Simulation summary

Cu5Ga5O10N2(411) slab [P2/m]
functional: r2SCAN+U+rVV10
surface energy: 1.58 J/m2

RbGaSe3 [R-3]
functional: r2SCAN+rVV10
volume: 30.6 Å³/atom

Sc3O [R-3m]
functional: r2SCAN meta-GGA
energy of formation: -1.53 eV/atom

Tl3Ga9O2S13 [P-6]
functional: r2SCAN meta-GGA
energy of formation: -0.96 eV/atom

Be2HfZrTe2 [Amm2], (001) surface
functional: r2SCAN+rVV10
surface energy: 0.22 J/m2

Mn2FeOs2Ir [C2/m]
functional: r2SCAN meta-GGA
computed band gap: 0.00 eV

CaMgW2N4 [P-3m1]
functional: r2SCAN+rVV10
density: 9.78 g/cm³
energy above competing phases: 12 meV/atom
cohesive energy: 6.14 eV/atom

K3LiCaCl6 [R-3c]
functional: r2SCAN+rVV10
bulk modulus: 22 GPa

Mn2InN [P6_3/mmc], compare: mixture
functional: DFT (PBEsol)
volume in PBEsol: 12.31 Å³ per atom
formation energy in PBEsol: -0.159 eV per atom
largest moment on an atom in PBEsol: 2.10 μB

HfPd5Bi2 [I4/mmm]
functional: r2SCAN meta-GGA
net moment: 0.00 μB/atom

MgPdTeO6 [P312]
functional: HSE06 hybrid DFT
computed band gap: 3.41 eV

MgInAsTe [P3m1]
functional: HSE06 hybrid DFT
computed least direct gap: 0.95 eV
computed band gap with spin-orbit coupling: 0.77 eV

scandium aluminate (ScAlO3) [P6_3cm]
functional: r2SCAN meta-GGA
density: 3.89 g/cm³
cohesive energy: 6.80 eV/atom
experiment: ScAlO3 (perovskite, Pnma): density = 4.28 g/cm³

Co3Ir3Al2(104) slab [P4/mmm]
functional: r2SCAN meta-GGA
work function: 4.98 eV

RhSn [P6/mmm]
functional: r2SCAN meta-GGA
shear modulus: 78 GPa
Young's modulus: 198 GPa

Al7O9 [P21/m]
functional: r2SCAN meta-GGA
energy of formation: -3.02 eV/atom

SrCaGaTaO6 [Pc]
functional: r2SCAN meta-GGA
volume: 11.9 Å³/atom

SrRuGe [P4/nmm]
functional: r2SCAN+rVV10
density: 6.36 g/cm³
energy above competing phases: 2 meV/atom
cohesive energy: 4.75 eV/atom
states at Fermi level: 0.24 per eV per atom

Ca4Fe14O25 [C2], (10-1) surface
functional: r2SCAN+U
surface energy: 1.13 J/m2

monocalcium aluminate (CaAl2O4) [Pnma]
functional: r2SCAN meta-GGA
bulk modulus: 137 GPa

NaLa5Si12O2N20 [P4]
functional: an estimate of Ce³⁺'s light (r2SCAN+U ΔSCF and a learned potential's force constants)
estimated Stokes shift of Ce³⁺: 0.43 eV
estimated width of each of Ce³⁺'s two emission bands at 300 K: 279 meV

WPt3 [Pmmn], (010) surface
functional: r2SCAN meta-GGA
work function: 5.37 eV

zinc diphosphide (ZnP2) [Pna2_1]
functional: r2SCAN+rVV10
net moment: 0.00 μB/atom

iridium(III) sulfate (Ir2(SO4)3) [P2_1/c], (001) slab
functional: r2SCAN meta-GGA
ionization energy: 6.98 eV

CsHf5Ta2N8 [P-6m2]
functional: r2SCAN meta-GGA
net moment: 0.00 μB/atom

RhPt2Si6 [Immm], dilute-limit P incorporation
functional: r2SCAN meta-GGA
heat of solution of P: 0.69 eV
heat of solution of P at saturation: 1.35 eV
change of volume by one atom of P: 0.9 Å³
excess of the heat at saturation over that from the element: 0.66 eV

BaLaInTiO6 [R3]
functional: HSE06 hybrid DFT
computed least direct gap: 5.06 eV

Cd8Be3O11 [Cc]
functional: G0W0@r2SCAN (with r2SCAN's spin-orbit coupling added)
computed least direct gap by G0W0 with spin-orbit coupling: 2.14 eV
computed excess of the least direct gap over the band gap by G0W0 with spin-orbit coupling: 0.00 eV

KNaPtCuSn2 [P2_1/c]
functional: r2SCAN meta-GGA
energy of formation: -0.25 eV/atom

Ta3O2 [P4/mmm]
functional: r2SCAN meta-GGA
bulk modulus: 235 GPa

GaCrSe3 [R3m]
functional: r2SCAN+rVV10
volume: 22.3 Å³/atom
experiment: GaCrSe3 (Pnma): volume = 23.41 Å³/atom (diffraction)

MgZn2Mo2O9 [P21/m]
functional: r2SCAN meta-GGA
energy of formation: -2.13 eV/atom